GGA-PBEsol gives orthorhombic tantalum digermanide (TaGe₂) in No. 70 an atomic volume of 15.9 Å3/atom. Experiment gives TaGe2 (P6222) a volume of 15.79 Å³/atom (diffraction).

r²SCAN predicts that ScYSe3 in P21/m has an atomic volume of 27.0 Å3/atom.

MACE-MPA-0 (machine-learned potential) gives tetragonal C1 O1 Zr2 in No. 123 an atomic volume of 12.6 Å3/atom.

mBEEF predicts that half-Heusler TiIrAs in No. 216 (under an applied pressure of 8 GPa) has an atomic volume of 16.1 Å3/atom.

SCAN+rVV10 gives rhombohedral S5 Se1 Sn3 in No. 146 an atomic volume of 23.7 Å3/atom.

PET-OMAD-S (machine-learned potential) predicts that tetragonal Al1 Cu2 In1 S4 in No. 121 (-1.5% uniaxial strain parallel to [001]) has an atomic volume of 19.3 Å3/atom.

HSE gives rhombohedral As2 Ga4 In1 Sb3 in No. 160 an atomic volume of 27.6 Å3/atom.

PET-OMAD-S (machine-learned potential) predicts that rhombohedral As1 Ga2 N1 in No. 160 (under an applied pressure of 12 GPa) has an atomic volume of 15.0 Å3/atom.

PET-OMat-S (machine-learned potential) predicts that tetragonal copper zinc tin sulfide (Cu₂ZnSnS₄) in No. 112 has an atomic volume of 20.3 Å3/atom. Measurements on Cu2ZnSnS4 (I-4) find a volume of 20.02 Å³/atom (293 K, diffraction).

PET-MAD-S 1.6 (machine-learned potential) predicts that Sn5GeSi3C in Cm (at 0.5 GPa) has an atomic volume of 24.7 Å3/atom.

HSE06+D3(BJ) gives monoclinic I4 Nb1 Zn1 in No. 12 an atomic volume of 29.3 Å3/atom.

LDA predicts that 1T-HfS2 in P-3m1 has an atomic volume of 20.7 Å3/atom.

WC predicts that monoclinic Pd1 Te5 in No. 10 has an atomic volume of 27.6 Å3/atom.

HSE12 predicts that cubic Fe1 In1 Mn2 in No. 216 (remark: not the ground state; doubtful) has an atomic volume of 17.6 Å3/atom.

GGA-PBEsol gives tetragonal Au1 In3 Pd2 in No. 123 an atomic volume of 17.9 Å3/atom.

PET-OMAD-S (machine-learned potential) predicts that monoclinic In3 P2 Sb1 in No. 8 has an atomic volume of 28.2 Å3/atom.

SG4 predicts that monoclinic Mg4 S2 Se1 Te1 in No. 8 has an atomic volume of 25.7 Å3/atom.

PBEsol+D3 predicts that trigonal barium disilicide in No. 164 (-1.5% isotropic strain within the (0001) plane) has an atomic volume of 23.7 Å3/atom. In the lab, unstrained BaSi2 (P-3m1) shows a volume of 25.20 Å³/atom (diffraction).

MS-PBEl gives cubic BaSnO3 in Pm-3m an atomic volume of 14.4 Å3/atom. Experiment gives BaSnO3 (Pm-3m) a volume of 13.87 Å³/atom (diffraction).

PET-OMAD-S (machine-learned potential) predicts that trigonal Al5 As3 Ga1 Sb3 in No. 156 has an atomic volume of 25.9 Å3/atom.

LDA predicts that Rb2S in P42/mnm has an atomic volume of 43.3 Å3/atom. When Rb2S (Fm-3m) is measured, the volume is 37.31 Å³/atom (diffraction).

SevenNet-0 (machine-learned potential) gives orthorhombic Mn1 Ni1 O2 in No. 65 (under an applied pressure of 12 GPa) an atomic volume of 9.8 Å3/atom.

r²SCAN predicts that tetragonal Ag1 Li1 Mg1 Te2 in No. 119 has an atomic volume of 28.2 Å3/atom.

PET-OMat-S (machine-learned potential) gives tetragonal C1 In1 La1 Ti2 in No. 123 an atomic volume of 19.9 Å3/atom.